Compound, Symmetry, Case, Method, Remark, Calculated band gap Eg [eV], expt.
rhombohedral AlAs2Ga, No. 160, at the lattice parameters of GaAlP2, DFT-HSE06, -, 0.60, -
orthorhombic SSe2Sr3, No. 71, -, DFT-HSE06, -, 3.08, -
monoclinic zirconium(IV) telluride, No. 11, -, revTPSS, doubtful: the gap is so narrow that the bands may be crossed or inverted, 0.09, -
rhombohedral As4CdGa4Se, No. 160, -, revTPSS, -, 0.46, -
trigonal CCuNb2S2, No. 156, "biaxially strained by -1.5% in the (11-20) plane, cell otherwise fixed", TM, -, 0.00, -
hexagonal triiodoborane, No. 176, at 6 GPa, r2SCAN+D3(BJ), -, 2.22, -
tetragonal CuIr2Zn5, No. 139, at the lattice parameters of Ni2CuZn5, r2SCAN+rVV10, -, 0.00, -
tetragonal AlCo4Ga5Pt2, No. 139, -, WC, -, 0.00, -
tetragonal AgCaCsH4, No. 107, -, DFT-HSE06, -, 2.38, -
litharge (plumbous oxide), -, +0.8% [100] uniaxial strain, CAM-B3LYP, -, 4.50, "PbO (P4/nmm): band gap = 1.94 eV (an indirect gap, at 300 K, by optical absorption, on a single crystal)"
rhombohedral S4SeZn5, No. 160, -, DFT-r2SCAN, -, 2.15, -
orthorhombic MnSn4, No. 69, -, PBEsol+DMFT, -, 0.00, -
Sc2CuSn, P4/mmm, -, optPBE-vdW, -, 0.00, -
SrCa3O4, Pm-3m, -, RS-DDH, -, 6.03, -
orthorhombic Ag5Pt, No. 65, -, DFT-r2SCAN, -, 0.00, -
tetragonal titanium monoboride, No. 141, -, HISS, -, 0.00, "TiB (Pnma): band gap = 0 eV (a metal, no gap)"
CsKMg2Sb2, P4mm, -, ωB97X, -, 5.44, -
alpha-platinic oxide, No. 186, "biaxially strained by +2% in the (0001) plane, cell otherwise fixed", evGW@r2SCAN, -, 2.94, "PtO2 (P-3m1): band gap = 1.3 eV (film, optical)"
InGaAs2, I-42d, -, optB88-vdW, -, 0.00, "Ga0.5In0.5As (alloy, F-43m): band gap = 0.81 eV"
monoclinic ClCs5F4, No. 12, [100]–[010] shear strain: +3.38%, DFT-HSE06, -, 6.53, -
tetragonal FH2K2Rb, No. 139, -0.75% (001) biaxial strain, M08-SO, -, 6.71, -
monoclinic CaCuO2, No. 12, at the lattice parameters of CaAuO2, DFT-PBEsol, -, 0.35, unstrained CaCuO2 (P4/mmm): band gap = 1.5 eV
trigonal MgSe2Te2Zn3, No. 156, -, r2SCAN+D3(BJ)+SOC, -, 0.75, -
rhombohedral CaPt3SrZn, No. 160, +0.75% [1-100] uniaxial strain, DFT (LDA), -, 0.00, -
MgHgZn3S5, R3m, -, DD-r2SCANH+SOC, -, 2.47, -
strontium acetylide-II, No. 15, -, r2SCANh+SOC, -, 3.29, -
Cs2TeBr4I2, I4/mmm, -, DFT-HSE06, -, 2.28, "Cs2TeBr4I2 (alloy, Fm-3m): optical gap = 1.73 eV (300 K, UV-visible absorption onset)"
Zn2GeO4, Imma, -, r2SCAN+D3(BJ), -, 1.75, Zn2GeO4 (R-3): band gap = 4.9 eV (300 K)
tetragonal GaLi2LuS4, No. 82, -, PBEsol+D3(BJ), -, 2.96, -
tetragonal Ba2Ca2OSb2, No. 139, -, SCAN, -, 0.72, -
rhombohedral HfLa2O6Sr, No. 146, -, DFT-HSE06, -, 5.71, -
orthorhombic GaLa2Zn, No. 25, -, DFT-PBEsol, -, 0.00, -